Simulation summary

* Cd4Mg2S5Te (space group P3m1): DFT (PBE) elastic constant C13 32.64 GPa, elastic constant C33 83.92 GPa, elastic constant C44 14.04 GPa, Poisson's ratio (Hill average) 0.346, longitudinal speed of sound in a polycrystal 4.193 km/s, transverse speed of sound in a polycrystal 2.034 km/s
* ordered In0.5Al0.5N (space group I-42d): DFT (PBEsol) volume 12.7 Å³ per atom
* Al2B4N3As3 (space group P3m1): DFT-LDA density of states within about 0.4 eV of the Fermi level 0.284 states/eV per atom
* HfNbTi2O8 (space group Pm): DFT (PBE) formation energy -3.03 eV per atom
* NbAsI (space group P3m1): PBE+D3(BJ) lattice constant a 3.563 Å, lattice constant c 6.253 Å, density 7.119 g/cm³, mean distance to the nearest neighbour 2.676 Å
* CdHgSSe (space group P3m1), +1% biaxial strain parallel to (0001): DFT-LDA energy relative to the unstrained cell 1.422 meV/atom, mean in-plane stress, positive in tension 0.896 GPa
* NaLiB2O4 (space group I-4), -3.6% axial strain along [110] at fixed cross-section: DFT (PBE) mean distance to the nearest neighbour 1.637 Å, shortest distance from Li to its first shell of neighbours 2.026 Å, longest distance from Li to its first shell of neighbours 2.103 Å
* ScBN2 (space group P-6m2): optB88-vdW volume 11.1 Å³ per atom
* Sc4InN5 (space group Immm), -0.75% biaxial strain in the (100) plane: DFT (PBEsol) volume 11.3 Å³ per atom
* GaInSb2 (space group F-43m): PET-OMAD-S (machine-learned potential) longitudinal speed of sound in a polycrystal 3.609 km/s, transverse speed of sound in a polycrystal 1.994 km/s, elastic Debye temperature 209.3 K
* CuSn3O4 (space group P4mm): rev-vdW-DF2 volume 16.7 Å³ per atom
* LuRu3B2 (space group P6/mmm), +1.5% biaxial strain parallel to (0001): r2SCAN meta-GGA density of states within about 0.2 eV of the Fermi level 0.620 states/eV per atom, energy relative to the unstrained cell 7.913 meV/atom, mean in-plane stress, positive in tension 6.741 GPa
* ordered MoS0.5Se1.5, two-dimensional structure: RPBE hole mass (harmonic mean over directions) 0.638 m_e
* FeTe (space group P63/mmc): RPBE (remark: not the ground state) volume 21.3 Å³ per atom; vs experimental value: volume 17.67 Å³/atom (diffraction)
* B2 PdAl, +0.5% biaxial strain parallel to (110): MEAM (force field) (remark: without LO-TO splitting) highest zone-center phonon 260 cm⁻¹
* NbMoC2 (space group Pmm2), -0.5% biaxial strain parallel to (001): DFT-LDA theoretical band gap 0.00 eV
* TiO2 (space group Pnma): DFT (PBE) lattice constant a 5.984 Å, lattice constant b 3.772 Å, lattice constant c 9.063 Å, density 2.593 g/cm³, mean distance to the nearest neighbour 1.843 Å; vs experimental value: TiO2 (tetragonal): density 4.25 g/cm³ (theoretical (fully dense))
* Ba2AlNbO6 (space group Fm-3m): DFT (PBEsol) lowest optical phonon at the zone centre (negative if imaginary) 137.8 cm⁻¹, mean electronic relative permittivity 4.942, long-wavelength refractive index (mean over directions) 2.223, birefringence (extraordinary less ordinary index) 0.000
* RuFe3N (space group C2): DFT (PBE) density of states within about 0.2 eV of the Fermi level 0.892 states/eV per atom, spin polarisation near the Fermi level -28.69 %, largest spin moment on one atom 2.306 μB
* ordered Hf0.25Zr0.75Se2 (space group P1): DFT (PBEsol) formation energy -1.26 eV per atom
* Sc3Tl (space group Pm-3m): SevenNet-l3i5 (machine-learned potential) volume 23.2 Å³ per atom
* Sr2PtO2S2 (space group Imm2), -1% axial strain in the [001] direction: MACE-MPA-0 (machine-learned potential) energy relative to the unstrained cell 0.700 meV/atom, uniaxial stress, positive in tension -1.162 GPa
* BaSrTi2O6 (space group P4/mmm): LAK (remark: doubtful: it includes the strain energy of another functional's geometry) formation energy -3.48 eV per atom
* KLaZr2O6 (space group I-42m): DFT-LDA formation energy -3.56 eV per atom